Task: estimate the r²SCAN result for Ba2GdPaO6 (space group Fm-3m).
Answer: volume per atom 17.4 Å³ per atom

Task: estimate the r²SCAN result for orthorhombic DyAu₂Si (space group Pnma).
Answer: E_form -0.68 eV per atom

Task: estimate the r2SCAN+U result for monoclinic K₂FeF₅ (space group C2/m).
Answer: volume per atom 14.9 Å³ per atom
Measurements on it find a volume of 15.10 Å³/atom (296 K, diffraction).

Task: estimate the r²SCAN result for orthorhombic NaCoN (space group Cmcm).
Answer: volume per atom 18.1 Å³ per atom

Q: What does r2SCAN+rVV10 give for TlSnSbSe3 (space group P3m1)?
A: The magnetic moment per atom is 0.00 μB per atom.

Task: estimate the r²SCAN result for tetragonal MgZr₃Nb₅ (space group I4mm).
Answer: magnetic moment per atom 0.00 μB per atom

Task: estimate the r²SCAN result for tetragonal MgZr₂In₄Sn (space group I4/mmm).
Answer: crystallographic density Dx 7.33 g/cm^3, decomposition energy (negative if stable) 110 meV per atom, cohesive energy (E_coh) 3.50 eV per atom and density of states at the Fermi level 0.55 per eV per atom

Q: What does r²SCAN give for rhombohedral BaCrO₃ (space group R3̄m)?
A: The crystallographic density Dx is 6.09 g/cm^3, the cohesive energy (E_coh) is 5.46 eV per atom and the density of states at the Fermi level is 0.42 per eV per atom.

Task: estimate the r²SCAN result for cubic LiCrS (space group F4̄3m).
Answer: crystallographic density Dx 3.15 g/cm^3, decomposition energy (negative if stable) 316 meV per atom and cohesive energy (E_coh) 3.44 eV per atom

Q: What does r²SCAN give for hexagonal Ti₂TlCBi₂ (space group P6₃/mmc)?
A: The volume per atom is 21.3 Å³ per atom.

Task: estimate the r²SCAN result for anticotunnite Mg₂Si.
Answer: volume per atom 19.6 Å³ per atom
In experiments on Mg2Si (Fm-3m), the volume is 21.34 Å³/atom (diffraction).

Q: What does GGA-PBEsol give for monoclinic La₂PtSi₂ (space group C2/m)?
A: The volume per atom is 22.7 Å³ per atom.